crystal; space group; system; measured; functional; cell volume per atom [Å3/atom]
Zn2SeTe; R3m; -; -; Stillinger-Weber (force field); 25.6
InSc3N4; P4/mmm; -; -; r²SCAN; 11.8
Al2InP3; Pmm2; -; -; PBE; 22.5
SiPCl; P1; -; -; PET-MAD-S 1.6+D3(BJ) (machine-learned potential); 26.0
CrHfSr2O6; P4/mmm; -; -; PET-OMat-S (machine-learned potential); 13.0
Cr2GaCuSe6; R3; uniaxial strain ∥ [0001]: -0.5%; -; PBEsol; 19.2
niobium monocarbide (NbC); P6_3/mmc; -; NbC (Fm-3m): volume = 11.16 Å³/atom (diffraction); PET-OMAD-S (machine-learned potential); 10.9
Ni3B; R-3c; -; Ni3B (Pnma): volume = 9.48 Å³/atom (293 K, diffraction); PW91; 10.1